First-principles data

crystal	symmetry	method	volume per atom [A^3/atom]	lab value
Sb2 Se2 Te1	No. 160	PBE+D3(BJ)	28	volume 28.79 Å³/atom (diffraction)
Ga1 N10 Sc8 Y1	No. 10	GGA-PBEsol	11	-